When GeAs$_4$STe$_6$ in P-3m1 is calculated with r2SCAN+rVV10, the computed bandgap energy is 0.4 eV. We ran LDA on Sn$_4$AgAuPd$_2$ in P-3m1 (uniaxially strained by +0.5% along [0001]) and found that its computed bandgap energy is 0.0 eV. We ran sX-LDA on BaOCl in C2/m and found that its computed bandgap energy is 3.3 eV. We ran HSE06 on powellite (calcium molybdenum oxide) (under an applied pressure of 4 GPa) and found that its computed bandgap energy is 5.0 eV. In the lab, CaMoO4 (I41/a) at ambient pressure shows a band gap of 4.76 eV (single crystal, optical absorption edge). We ran RS-DDH on C$_2$N$_2$Te$_2$ in P2$_1$2$_1$2$_1$ and found that its computed bandgap energy is 3.9 eV. We ran HSE06+D3(BJ) on C$_{38}$H$_{22}$ in P2$_1$/c (under an applied pressure of 2 GPa) (remark: doubtful: the cell isn't fully relaxed) and found that its computed bandgap energy is 1.8 eV. When Sr2GeO4 in Cmce (on the lattice of Sr2SnO4) is calculated with B3PW91, the computed bandgap energy is 3.8 eV. We ran GW (G₀W₀@HSE06) on HfSi$_5$N$_8$ in I-4 (+1% equibiaxial strain in (001)) and found that its computed bandgap energy is 5.2 eV. When AlSn$_5$Co$_6$ in Cmmm (+3.6% (010) biaxial strain, out-of-plane dimension fixed) is calculated with HSE06, the computed bandgap energy is 0.0 eV. When InPt$_9$TiHf in I4/mmm is calculated with SCAN, the computed bandgap energy is 0.0 eV. When C6H6 in Pbca is calculated with non-SCC DFTB+LJ (tight binding), the computed bandgap energy is 5.5 eV. In the lab, C6H6 (Pbca) shows a band gap of 7.6 eV (lower end of the quoted range of measured gaps). When ZnMg$_3$O$_4$ in Pmmm (+2% (100) biaxial strain, out-of-plane dimension fixed) is calculated with HSE06@PBE, the computed bandgap energy is 4.6 eV. When Sc3Ga in Pm-3m is calculated with optPBE-vdW, the computed bandgap energy is 0.0 eV. We ran HSE06 on anti-Ruddlesden–Popper Ca$_4$As$_2$O (+1.5% (100) biaxial strain, out-of-plane dimension fixed) and found that its computed bandgap energy is 2.0 eV. When MoBiN$_3$ in Ama2 is calculated with HSE06, the computed bandgap energy is 1.3 eV. We ran EV93 on SnBa$_6$O$_8$ in Fm-3m (-3% equibiaxial strain in (001)) and found that its computed bandgap energy is 1.9 eV. When 2H-zinc monosulfide (under +2.4% shear between [1-100] and [11-20]) is calculated with HSE06, the computed bandgap energy is 3.3 eV. Experiment gives unstrained ZnS (2H, P63mc) a band gap of 3.91 eV (2 K, gap at Gamma). We ran r2SCAN+D3(BJ) on C$_6$F$_4$I$_2$ in P2$_1$/c (+2% equibiaxial strain in (001)) and found that its computed bandgap energy is 3.2 eV. When TiSe$_2$ (titanium(IV) selenide) in P6$_3$mc (-3% equibiaxial strain in (0001)) is calculated with r2SCAN+rVV10, the computed bandgap energy is 0.0 eV. In the lab, unstrained TiSe2 (1T, normal state (1x1x1), P-3m1) shows a band gap of 0.08 eV (300 K, ARPES). We ran r2SCAN on MgVBr6 in R-3 (+3% biaxial strain in the (0001) plane, other dimensions held) and found that its computed bandgap energy is 0.0 eV. We ran HSE06 on ZnNi$_2$RuSc$_4$ in R-3m and found that its computed bandgap energy is 0.0 eV. We ran HSEsol on NiCuAg$_2$Co$_2$ in C2/m and found that its computed bandgap energy is 0.0 eV. When MgBi2O6 in P42/mnm (+1.5% uniaxial strain along [110]) is calculated with B3PW91, the computed bandgap energy is 1.3 eV. As measured, unstrained MgBi2O6 (trirutile, P42/mnm) has a band gap of 1.66 eV (powder, UV-Vis diffuse reflectance). We ran LDA on MnZrGe in I4/mmm (uniaxially strained by +2.25% along [001]) and found that its computed bandgap energy is 0.0 eV.